| Compound | Symmetry | Case | Functional | Remark | Result | expt. |
|---|---|---|---|---|---|---|
| Li2AgIn | F-43m | - | PET-OMat-S (machine-learned potential) | - | formation energy from the elements -0.3 eV/atom | - |
| KAlTi2O6 | P4/mmm | - | PBE | - | calculated energy gap 1.0 eV | - |
| hexagonal Laves phase Os2Sc | - | - | r2SCAN | - | mean density of states in a window of roughly ±0.4 eV centred on EF 0.842 states/eV per atom | - |
| NaSbO3 | P4/mbm | - | PBEsol | - | average electron effective mass 0.36 m_e | - |
| tetragonal ordered Sn0.125Si0.875 | I-42m | lattice fixed to that of GeSi7 | PBEsol | - | compression modulus 107 GPa | - |
| triclinic SnNa4O4 | P-1 | -1.5% axial strain in the [001] direction | PBEsol | - | V/N 15 A^3/atom | unstrained SnNa4O4 (P-1): volume = 15.05 Å³/atom (293 K, diffraction) |
| rhombohedral HfSiO4 | R-3m | - | SevenNet-0+D3(BJ) (machine-learned potential) | - | V/N 22 A^3/atom | HfSiO4 (I41/amd): volume = 10.73 Å³/atom (diffraction) |
| MgCu3O4 | Pm | - | PBE | doubtful: it includes the strain energy of another functional's geometry | formation energy from the elements -0.9 eV/atom | - |